Formula	Space group	Case	Functional	Result	measured
LiAg$_{2}$Al$_{5}$	No. 166	-	DFT (r2SCAN)	formation enthalpy -0.04 eV per atom	-
LiAsTe$_{2}$	No. 227	-	DFT (r2SCAN)	magnetic moment 0.00 μ_B/atom	-
Nb$_{3}$Sb	No. 223	-	DFT (PBEsol)	electron-phonon resistivity at 300 K along the direction of highest conductivity 64.85 micro-ohm cm; ρ$_{max}$/ρ$_{min}$ over crystal directions 1.00; phonon-limited electrical resistivity at 77 K from the Ziman formula 8.46 micro-ohm cm; temperature coefficient of the phonon-limited resistivity at 300 K 0.37 % per K; electron momentum relaxation time at 300 K (Drude model) 13.3 fs; DFT-PBEsol intraband plasma frequency 2.38 eV	-
KICl$_{2}$ (potassium dichloroiodate)	No. 166	gap: HSE06, wavelength: 589, thickness: 500	DFT (PBE)	computed Kane energy at the minimum direct band gap 0.00 eV	-
MgCu	Pm-3m	-	DFT (r2SCAN)	density 4.79 g/cm3; DOS at E$_{F}$ 0.278 per eV per atom	-
BaSrSiSe4	P21	-	r²SCAN+rVV10	volume 28.9 Å³/atom	-
monoclinic neodymium dititanate	No. 4	-	DFT (PBEsol)	static dielectric constant ε$_{0}$ 37.4	static permittivity 36.5 ((110) layered perovskite, at microwave frequency)
BePdS$_{2}$	No. 131	-	hybrid DFT (HSE06)	computed band gap E$_{g}$ 1.66 eV	-
Bi$_{2}$ThO$_{3}$S$_{2}$	No. 129	-	r²SCAN+rVV10	smallest vertical gap to the next band up among states near the conduction band edge 0.00 eV; smallest separation ΔE$_{min}$ to the next band for near-edge hole states 0.00 eV; max(⟨m$_{e}$*⟩, ⟨m$_{h}$*⟩) 0.24 mₑ	-
PdAs	Pm-3m	-	DFT (r2SCAN)	fraction of incident solar radiation absorbed by a flat surface 31 %; −Re(ε)/Im(ε) at a wavelength of 532 nm 0.12; R at 532 nm 47 %; daylight transmittance at a film thickness of 10 nm 36 %; ΔR between polarizations at 532 nm 0 points	-
ordered W$_{0.5}$Mo$_{0.5}$Te$_{2}$	No. 187	-	derived from a calculation of effective masses (r²SCAN on HSE06+D3's structure, without spin-orbit coupling)	r²SCAN mean in-plane hole mass 0.54 mₑ	-
Heusler Ru2MnSi	Fm-3m	transition: Néel	PBE linear response, Monte Carlo	antiferromagnetic ordering temperature T_N from linear-response exchange parameters 339 K	Néel temperature 313 K (L21)
Zn$_{6}$Bi	No. 147	-	DFT (r2SCAN)	volume 18.8 Å³/atom	-
Cu$_{2}$WSe$_{4}$ (copper tungsten selenide)	No. 121	-	hybrid DFT (HSE06)	computed band gap E$_{g}$ 1.96 eV	-
RuBeSi	No. 107	-	DFT (r2SCAN)	density 6.88 g/cm3; ΔE vs. competing phases 55 meV/atom; cohesion energy 5.51 eV per atom; DOS at E$_{F}$ 0.01 per eV per atom	-
PbClF (lead chlorofluoride)	No. 187	-	DFT (r2SCAN)	volume 21.5 Å³/atom	PbClF (P4/nmm): volume 20.40 Å³/atom (diffraction)